Q: What does r2SCAN+U give for Ba3Fe3O7 (P4/mmm)?
A: The ΔEf is -2.25 eV atom⁻¹.

Task: estimate the r2SCAN result for BBeTi (P-6m2).
Answer: ρ 3.86 g/cm³, energy above the convex hull of competing phases 101 meV/atom, cohesive energy per atom 5.47 eV atom⁻¹ and electronic density of states at the Fermi level N(EF) 0.35 per eV per atom

Task: estimate the PBE result for B8MoNb2 (C2/m).
Answer: mean atomic volume 9.5 Å³/atom

Q: What does r2SCAN+U give for calcite-type BCrO3?
A: The ρ is 4.24 g/cm³ and the energy above the convex hull of competing phases is -47 meV/atom.

Task: estimate the r2SCAN+U result for Cs2RbCrO4 (P21).
Answer: ρ 4.34 g/cm³ and energy above the convex hull of competing phases 14 meV/atom

Q: What does a learned potential, on a structure that the potential relaxed and DFT didn't give for C2Li2MgO6 (P-1)?
A: The MLIP-relaxed volume (no DFT relaxation) is 9.19 Å³/atom, the ΔEf with both energy and relaxation from an ML potential instead of DFT is -2.206 eV atom⁻¹ and the energy relative to competing phases from a machine-learning potential, on a geometry optimized with the potential but not with DFT is 15 meV/atom.

Task: estimate the HSE06 result for Mo2NaO8Rb3 (P-3m1).
Answer: theoretical bandgap energy 6.11 eV
Experiment gives Mo2NaO8Rb3 (P-3m1) an optical gap of 4.84 eV (UV-vis-NIR diffuse reflectance edge).

Q: What does HSE06 give for CrF6Nb (P-1)?
A: The theoretical bandgap energy is 1.76 eV.

Q: What does PBEsol give for BLiO2 (I-42d)?
A: The magnetization M is 0.00 μB/atom.

Task: estimate the r2SCAN+U result for F2La2NiO3 (Cccm).
Answer: ρ 6.60 g/cm³ and energy above the convex hull of competing phases 108 meV/atom

Q: What does r2SCAN give for GaPd2 (I4/mmm)?
A: The ρ is 10.76 g/cm³, the energy above the convex hull of competing phases is 70 meV/atom, the cohesive energy per atom is 4.25 eV atom⁻¹ and the electronic density of states at the Fermi level N(EF) is 0.37 per eV per atom.

Task: estimate the PBEsol+DMFT at 600 K with a fixed double counting result for MnFeBe4 (F-43m) (double counting: fixed, kelvin: 600).
Answer: DMFT magnetic-ion character of the band-edge states (lesser of the two edge values, 0 if there is no gap or a broad band defines it) 0.0 %

Q: What does r2SCAN+rVV10 give for CrSbSe3 (Pnma)?
A: The ΔEf is -0.59 eV atom⁻¹.

Q: What does PBE give for B2C2Ho (P4/mbm)?
A: The bulk modulus B is 182 GPa.

Task: estimate the r2SCAN result for B2 FeSi.
Answer: magnetization M 0.00 μB/atom
Measurements on FeSi (phase not stated) find a saturation moment per atom of 0.1 μB (5 K, disordered alloy, per Fe atom, magnetisation measurements).

Task: estimate the r2SCAN result for Bi2Ni3S2 (I2_13).
Answer: energy above the convex hull of competing phases -11 meV/atom and electronic density of states at the Fermi level N(EF) 0.24 per eV per atom